Computed values

cubic KCdF3 in Pm-3m by MACE-MPA-0 (machine-learned potential) → average volume per atom 18 Å³ per atom [experiment: KCdF3 (Pnma): volume = 16.13 Å³/atom (diffraction)]
tetragonal AgCuGa2Se4 in I-4 by SevenNet-l3i5 (machine-learned potential) → average volume per atom 24 Å³ per atom
monoclinic AlAs3In5N3 in Cm by SevenNet-0 (machine-learned potential) → average volume per atom 21 Å³ per atom
orthorhombic CCsNS in Pnma, -0.5% biaxial strain in the (001) plane by DFT-PBEsol → orientationally averaged effective hole mass (harmonic average) 4.124 mₑ, E_strained − E_unstrained 0.136 meV/atom, average in-plane stress (tensile positive) -0.093 GPa
orthorhombic AsMg3P in Cmme, -1% biaxial strain in the (100) plane by DFT-PBEsol → average volume per atom 23 Å³ per atom
Hf2ZrS6, sheet by SCAN → electron affinity (EA) 5.2 eV
rhombohedral BiLiO3 in R-3c by HSE06@PBE → computed VBM–CBM gap 1.5 eV [experiment: BiLiO3 (Pccn): optical gap = 1.8 eV (diffuse reflectance)]
trigonal As2BIn in P3m1 by DFT (LDA) → ΔHf 0.3 eV atom⁻¹
trigonal CaGaGeH in P3m1 by DFT-PBE (remark: without LO-TO splitting) → maximum zone-center phonon frequency (no LO-TO splitting) 1157 1/cm
tetragonal GaN3Sc2 in I4/mmm, on the lattice of Sc2InN3 by SevenNet-l3i5 (machine-learned potential) → bulk modulus B0 136 GPa
rhombohedral CoPtSe2 in R-3m by DFT-PBE → lowest ω_opt(Γ) (< 0 if imaginary) 77.05 1/cm
tetragonal FH3Na4 in P4/mmm, +0.75% shear strain between [110] and [001] by BLYP+D3(BJ) (remark: without LO-TO splitting) → maximum zone-center phonon frequency (no LO-TO splitting) 1009 1/cm
PtPdSe4 in P21/c, -1.6% uniaxial strain along [001] by DFT-PBEsol → average volume per atom 22 Å³ per atom
rutile HfO2 in P4_2/mnm, -1% uniaxial strain along [100] by DFT-PBEsol → lowest ω_opt(Γ) (< 0 if imaginary) 96.14 1/cm, mean high-frequency relative permittivity 4.727, static refractive index n(0) averaged over directions 2.174 [experiment: unstrained HfO2 (phase not stated): electronic permittivity = 4 (from refractive index squared), refractive index = 2.08 (at 480 nm)]
vacancy-ordered double perovskite Cl6Cs2Pb in Fm-3m, +0.75% uniaxial strain along [111] by DFT-PBE → lattice parameter along the a axis 10.84 Å, theoretical density 3.574 g/cm^3, mean nearest-neighbour distance 2.852 Å, smallest first-neighbour distance of chlorine 2.574 Å, maximum first-shell Cl–neighbour separation r_max 2.574 Å, average strain perpendicular to the loading direction -0.187 % [experiment: unstrained Cl6Cs2Pb (K2PtCl6 type, Fm-3m): a = 10.42 Å]
trigonal SSeZn2 in P3m1 by Stillinger-Weber (force field) → lowest ω_opt(Γ) (< 0 if imaginary) 56.14 1/cm
rhombohedral C in R-3 by DFT-PBE → lowest ω_opt(Γ) (< 0 if imaginary) 710.3 1/cm, mean high-frequency relative permittivity 7.250, static refractive index n(0) averaged over directions 2.693, birefringence (ne − no) -0.050 [experiment: C (diamond, Fd-3m): refractive index = 2.418 (at 589 nm, 298 K); C (graphite, P63/mmc): size of the birefringence = 0.5 (single crystal); C (phase not stated): electronic permittivity = 5.5]
trigonal AlAs2Ga in P3m1, +2% biaxial strain in the (0001) plane, other dimensions held by HSE06@PBE → computed VBM–CBM gap 1.1 eV
hexagonal MoSe4Sn in P-6m2, +0.75% biaxial strain in the (0001) plane by rev-vdW-DF2 → lattice parameter along the a axis 3.547 Å, cell parameter along the c axis 12.77 Å, theoretical density 6.334 g/cm^3, mean nearest-neighbour distance 2.661 Å, smallest first-neighbour distance of molybdenum 2.597 Å, maximum first-shell Mo–neighbour separation r_max 2.597 Å
orthorhombic CHf4N3 in Cmmm, +1% biaxial strain in the (001) plane by PET-MAD-S 1.6 (machine-learned potential) → average volume per atom 12 Å³ per atom
sulvanite-type Cu3TaS4 in P-43m by LDA (VWN) → computed VBM–CBM gap 1.9 eV [experiment: band gap = 2.75 eV (sulvanite)]
monoclinic GeSSe in P2_1/m by DFT (LDA) → density of states within about 0.4 eV of the Fermi energy 0.205 states/eV per atom
orthorhombic AlB3N4 in Pmm2, at 1 GPa by PBE+D3(BJ) → computed lowest direct bandgap 2.747 eV
In2GaAlN4 in P3m1 by DFT (LDA) (remark: doubtful: it includes the strain energy of another functional's geometry) → ΔHf -0.8 eV atom⁻¹
orthorhombic MoSi4W in Cmme, +2% biaxial strain in the (010) plane by WC → density of states within about 0.4 eV of the Fermi energy 0.120 states/eV per atom
LiTaO3 in R-3c, at 12 GPa by DFT (r2SCAN) → average volume per atom 10 Å³ per atom [experiment: LiTaO3 (R3c) at ambient pressure: volume = 10.56 Å³/atom (diffraction)]
Bi3Te2O in P-3m1 by PBE+D3(BJ) → average volume per atom 28 Å³ per atom
trigonal As4Si3 in P31c by DFT-PBEsol → computed VBM–CBM gap 0.2 eV
WS2, sheet by MS2 → valence band maximum below the vacuum level 5.8 eV
hcp Mn in P6_3/mmc by DFT-PBE → average volume per atom 11 Å³ per atom [experiment: Mn (I-43m): volume = 12.20 Å³/atom (diffraction)]
layered LiMoO2 in R-3m by DFT-PBE (remark: doubtful: it includes the strain energy of another functional's geometry) → ΔHf -1.8 eV atom⁻¹
rhombohedral InO3Sc in R3c, at 20 GPa by PBEsol0 → computed lowest direct bandgap 5.638 eV